Simulation summary

We ran DFT (LDA) on Ta₅C₂N₃ (R-3m) (pressure: 8 GPa) and found that its atomic volume is 10 A^3/atom.
We ran DFT-PBE on HfZrS4 (Pmmn) and found that its atomic volume is 21 A^3/atom.
When CuNa₃O₂ (Ibam) (biaxially strained by -1.6% in the (001) plane) is calculated with PET-OMat-S (machine-learned potential), the atomic volume is 14 A^3/atom.
When Te3MoO12 (R-3) is calculated with PET-OMat-S (machine-learned potential), the atomic volume is 13 A^3/atom.
We ran DFT-PBEsol on HfCSi4N8 (Pm) and found that its atomic volume is 11 A^3/atom.
When ordered YBiSe₁.₅Te₁.₅ (Cm) (biaxially strained by -3% in the (100) plane) is calculated with r2SCAN+D3(BJ), the atomic volume is 30 A^3/atom.
When V9Co4NiSi8 (Immm) is calculated with DFT-PBE, the atomic volume is 13 A^3/atom.
When YLaMgO₄ (I4mm) is calculated with DFT-r2SCAN, the atomic volume is 13 A^3/atom.
When Ni₂AuAgO₄ (P6₃/mmc) is calculated with PBE+U, the atomic volume is 12 A^3/atom.
When Y₅Si₃B (P6₃/mcm) is calculated with PET-MAD-S 1.6 (machine-learned potential), the atomic volume is 23 A^3/atom.
When HfSi (Cmmm) is calculated with PET-OMAD-S (machine-learned potential), the atomic volume is 17 A^3/atom. Experiment gives HfSi (Pnma) a volume of 16.97 Å³/atom (diffraction).
When CaLaAuSi3 (Amm2) (-2.25% biaxial strain in the (001) plane) is calculated with DFT (LDA), the atomic volume is 20 A^3/atom.